Calculated properties

Li3RuO4 (P4122) | HSE06 | calculated E_gap: 2.82 eV
Cs3NbF8 (I-42m) | an optimally tuned hybrid with spin-orbit coupling | calculated E_gap: 8.74 eV
sodium bismuth titanate (NaBiTi2O6) (P4mm) | r2SCAN | calculated E_gap: 1.94 eV [experimental value: Na0.5Bi0.5TiO3 (alloy, R3c): optical gap 3.03 eV (ceramic, direct-gap Tauc extrapolation, UV-visible Tauc plot)]
PNH3Cl3 (Cm) | r2SCAN+D4 | calculated E_gap: 3.59 eV
Mg2P2O7·2H2O (Imm2) | HSE06 | calculated E_gap: 7.40 eV
rubidium iodide (RbI) (P63/mmc) | HSE06 | calculated E_gap: 4.69 eV [experimental value: RbI (rocksalt, Fm-3m): band gap 6.1 eV]
Li3LaBi2 (P-3m1) | HSE06 | calculated E_gap: 0.32 eV
K2ZnMnF6 (Fm-3m) | HSE06 | calculated E_gap: 4.57 eV
RbPdCrF6 (Imma) | r2SCAN | calculated E_gap: 1.64 eV
WSBr (F-43m) | HSE06 | calculated E_gap: 1.92 eV
Ni5Be3BiTe (P4/nmm) | r2SCAN+rVV10 | calculated E_gap: 0.00 eV
Ba4MnO5 (P-1) | r2SCAN+U | calculated E_gap: 2.12 eV
RbCaFe4P4 (P4/mmm) | r2SCAN | calculated E_gap: 0.00 eV
TlSrBr3 (Pnma) | r2SCAN | calculated E_gap: 4.24 eV
LiBeAs (F-43m) | r2SCAN+rVV10 | calculated E_gap: 1.30 eV
ZnThWO6 (P-1) | HSE06 | calculated E_gap: 4.19 eV
Ti3Co2In3 (P-62m) | r2SCAN | calculated E_gap: 0.00 eV
Ba2MgCl6 (Fm-3m) | r2SCAN0 | calculated E_gap: 6.60 eV
Ca4FeO5 (R-3m) | r2SCAN+U | calculated E_gap: 2.73 eV
CsCu3TiS4 (P21/m) | HSE06 | calculated E_gap: 2.52 eV
ThNi5Be4Si4 (I4/mcm) | r2SCAN | calculated E_gap: 0.00 eV
LiHfBiO (P4/nmm) | HSE06 | calculated E_gap: 0.23 eV
CaPtO2 (C2/m) | HSE06 | calculated E_gap: 3.21 eV
potassium cadmium trichloride (KCdCl3) (R-3) | HSE06 | calculated E_gap: 5.31 eV